First-principles data

Br8Pb2Pt (C2/m, monoclinic) by r2SCAN+rVV10 → Pt–Br nearest-neighbor distance 2.47 Å, Pb–Br nearest-neighbor distance 2.79 Å
MgInSn2Se5 (Cmc21) by r2SCAN+rVV10 → N(E_F) 0.17 per eV per atom
AsTe4Y5 (I4/mmm, tetragonal) by r2SCAN+rVV10 → average imaginary part of the interband relative permittivity (800–2500 nm) 10
Cr2CuO8Pu (Cmmm, orthorhombic) by r2SCAN+U → R at λ = 450 nm 26 %, R at λ = 550 nm 27 %, R at λ = 633 nm 24 %, R at λ = 650 nm 24 %
C4H7N2O3PZn (P212121, orthorhombic) by r2SCAN+rVV10 → mean atomic volume 9.8 A^3/atom; vs lab value: volume = 10.21 Å³/atom (100 K, diffraction)
AlGaPtRh (P4mm, tetragonal) by DFT (r2SCAN) → unscreened plasma energy of the conduction electrons 6.20 eV, minimum principal-axis bare plasma energy ħω_p,min 4.10 eV, lowest plasmon energy 19.68 eV, −ε′/ε″ (633 nm) 0.48, absorptance averaged over the solar spectrum in the opaque limit 38 %, luminous transmittance of a 10 nm thick film 44 %
InLa2Pd2 (P4/mbm, tetragonal) by DFT (r2SCAN) → In 5s orbital occupancy per atom 1.2, occupied In 5s band centre relative to E_F -5.39 eV, In 5p orbital occupancy per atom 2.0, occupied In 5p band centre relative to E_F -1.76 eV
TbDyAg2O4 (P-3m1) by r2SCAN shifted to the HSE06 gap → refractive index at 589 nm (E ⊥ c) 2.17, real part of the refractive index for E ∥ c at 589 nm 2.07
IrPdTe6 (R-3, rhombohedral), 193Ir Mössbauer spectroscopy by r2SCAN+rVV10 → Ir isomer shift relative to Ir metal -0.60 mm/s
AgCs2O7P2 (Cc, monoclinic) by r2SCAN shifted to the HSE06 gap → calculated onset–gap separation (E_onset − E_gap) 0.00 eV, energy at which direct absorption first reaches 10 per micrometre 2.23 eV, absorption coefficient at 589 nm from direct transitions 0.00 per μm, ideal PCE at 0.5 μm absorber thickness (direct transitions only) 14.6 %
α-Ir2NdSi2 by DFT (r2SCAN) → average QTAIM charge of Nd 1.63 e, average QTAIM charge of Ir -1.52 e, average QTAIM charge of Si 0.71 e
Au3Ge4La2Ti (P-4m2, tetragonal) by DFT (r2SCAN) → EFG V_zz (La) 4.07 ×10²¹ V/m², La quadrupolar asymmetry parameter η_Q 0.86, La NQCC (absolute value) 20.3 MHz, frequency of the uppermost La NQR line 4.00 MHz, EFG V_zz (Ti) -2.97 ×10²¹ V/m², Ti quadrupolar asymmetry parameter η_Q 0.00